We ran r2SCAN on CuCrS2 (R3m) (+2% biaxial strain in the (0001) plane) and found that its magnetic moment is 0.75 μB per atom.
When ordered Ba0.75Sr0.25SnO3 (Pmm2) is calculated with MACE-MPA-0 (machine-learned potential), the atomic volume is 14.4 Å^3/atom.
We ran PBE on AlGaZnO4 (R3m) and found that its volumetric mass density is 5.013 g/cm³, its mean distance to the closest neighbouring atom is 1.948 angstrom, its lattice parameter a is 3.156 angstrom, its lattice parameter c is 26.05 angstrom and its mean bond length between the Al site and its 6 nearest neighbours is 2.038 angstrom.
When B1 HfC ((001) in-plane biaxial strain of +2%) is calculated with RPBE, the average DOS within approximately ±0.2 eV of the Fermi level is 0.140 states/eV per atom, the ΔE vs. the undeformed cell is 16.13 meV/atom and the ⟨σ_∥⟩ (tension positive) is 9.751 GPa.
We ran PET-MAD-S 1.6 (machine-learned potential) on ordered Sn0.3Ge0.4Si0.3 (Cm) ((100) in-plane biaxial strain of -0.8%) and found that its atomic volume is 25.2 Å^3/atom.
When unstrained Li3PO4 (Pmn21) is measured, the highest zone-centre phonon is 1093 cm⁻¹ (powder, infrared absorption). We ran PBE on β-Li3PO4 (Pmn21) (+0.75% biaxial strain in the (100) plane) (remark: without LO-TO splitting) and found that its highest Γ-point phonon frequency is 1001 1/cm.
When ordered GaTe0.5Se0.5 (R3m) is calculated with PET-OMat-S+D3(BJ) (machine-learned potential), the enthalpy of formation is -0.41 eV/atom.
We ran PBEsol on Zr2TiPdSi4 (Pm) ((010) in-plane biaxial strain of +1.2%) and found that its atomic volume is 16.3 Å^3/atom.
We ran PBEsol on Mg7Li (P-6m2) and found that its average DOS within approximately ±0.2 eV of the Fermi level is 0.387 states/eV per atom.
When Sr2PbRuO6 (P4/mmm) is calculated with HSE06, the magnetic moment is 0.25 μB per atom.
When HgCoOSe (P3m1) is calculated with MS2 (remark: not the ground state), the magnetic moment is 0.60 μB per atom.
When GeSiN2O (Cc) (+1.5% biaxial strain in the (100) plane) is calculated with PBE0@PBE, the theoretical E_gap is 5.76 eV.
We ran SCAN on a 2D form of NiBr2 and found that its magnetic moment is 0.67 μB per atom.
We ran MACE-MPA-0 (machine-learned potential) on Mn3Co3Pt2 (P4mm) ((001) in-plane biaxial strain of -1%) (remark: not the ground state) and found that its ΔE vs. the undeformed cell is 1.561 meV/atom and its ⟨σ_∥⟩ (tension positive) is -1.950 GPa.
When TiTaGeSi3 (C222) (-4.5% biaxial strain in the (010) plane) is calculated with r2SCAN, the lattice parameter a is 4.631 angstrom, the b-axis length is 8.589 angstrom, the lattice parameter c is 8.241 angstrom, the volumetric mass density is 7.817 g/cm³, the mean distance to the closest neighbouring atom is 2.431 angstrom and the min. Ti–1NN distance is 2.467 angstrom.
When Fe4Co3Pt (Im-3m) is calculated with r2SCAN+rVV10, the atomic volume is 12.1 Å^3/atom.
We ran PBE on HfZrO4 (P-4m2) and found that its min. optical phonon freq. at Γ (imag. as negative) is 54.31 1/cm, its average high-frequency dielectric constant is 5.256, its directionally averaged long-wavelength refractive index is 2.293 and its optical birefringence (extraordinary minus ordinary) is -0.139.
We ran PET-OMAD-S (machine-learned potential) on ordered W0.125Mo0.875N (P3m1) and found that its min. optical phonon freq. at Γ (imag. as negative) is -100.0 1/cm.
We ran LDA on NbMoN2 (P3m1) (same cell size and shape as HfMoN2) and found that its average DOS within approximately ±0.4 eV of the Fermi level is 0.418 states/eV per atom.
Measurements on unstrained PdSi (Pnma) find a volume of 14.51 Å³/atom (diffraction). When MnP-type PdSi (Pnma) (+1.5% biaxial strain in the (001) plane) is calculated with PET-OMat-S (machine-learned potential), the atomic volume is 15.3 Å^3/atom.
When ordered Zr0.25Ti0.75O2 (Cmmm) is calculated with PBE, the lattice parameter a is 6.626 angstrom, the b-axis length is 6.683 angstrom, the lattice parameter c is 6.098 angstrom, the volumetric mass density is 4.463 g/cm³ and the mean distance to the closest neighbouring atom is 1.978 angstrom.
When Na2WSe4 (P-62m) is calculated with MACE-MPA-0 (machine-learned potential), the atomic volume is 23.8 Å^3/atom.
We ran r2SCAN on MnZn2O3 (Immm) and found that its magnetic moment is 0.00 μB per atom.
When a 2D form of ScSnSbTe4 is calculated with MACE-MPA-0 (machine-learned potential), the in-plane ⟨Y_2D⟩ is 60.50 N/m.